Compound & Symmetry & Method & Remark & V/N [Å³ per atom] & measured \\
\hline
trirutile CoSb2O6 & - & HSE06 & - & 11.2 & volume 11.14 Å³/atom (diffraction) \\
rock-salt HfN & Fm-3m & BEEF-vdW & - & 11.8 & volume 11.53 Å³/atom (diffraction) \\
hexagonal LaBr3 & P63/m, No. 176 & r2SCANh & - & 31.8 & volume 30.98 Å³/atom (diffraction) \\
alpha-Nb2C & Pnma, No. 62 & SCAN & - & 14.0 & - \\
K3SmAs2S8 & C2/c & vdW-DF3-opt2 & - & 26.8 & volume 27.49 Å³/atom (220 K, diffraction) \\
Bi4Si3O12 & I-43d, No. 220 & SCAN & - & 14.3 & volume 14.28 Å³/atom (diffraction) \\
BaFe12O19 & P63/mmc & HSE06+D3 & D3 may have made this false & 10.7 & volume 10.75 Å³/atom (diffraction) \\
C15 LuRh2 & Fd-3m, No. 227 & PET-MAD (a learned potential that was trained on r2SCAN), at its own relaxed structure and not DFT's & - & 17.0 & volume 16.99 Å³/atom (diffraction) \\
InCl3 & C2/m, No. 12 & BEEF-vdW & - & 29.3 & - \\
CuSe3Br & Pmna, No. 53 & PBE & - & 28.0 & volume 24.80 Å³/atom (diffraction) \\
green phase BaEr2CuO5 & - & revPBE+D3 & - & 13.4 & volume 13.53 Å³/atom (diffraction) \\
cubic CaTiO3 & Pm-3m, No. 221 & vdW-DF-cx & - & 11.4 & CaTiO3 (Pnma): volume 11.18 Å³/atom (298 K, diffraction) \\
LiMnPO4 & Pnma & r2SCAN+rVV10 & - & 10.6 & volume 10.81 Å³/atom (diffraction) \\
Na2In2GeS6 & Cc, No. 9 & BLYP & - & 28.4 & volume 25.07 Å³/atom (293 K, diffraction) \\
Bi2Mo3O12 & P21/c & BLYP & it relaxed far from the starting structure & 16.3 & volume 14.13 Å³/atom (296 K, diffraction) \\
L12 FePd3 & Pm-3m & optB88-vdW & - & 14.7 & - \\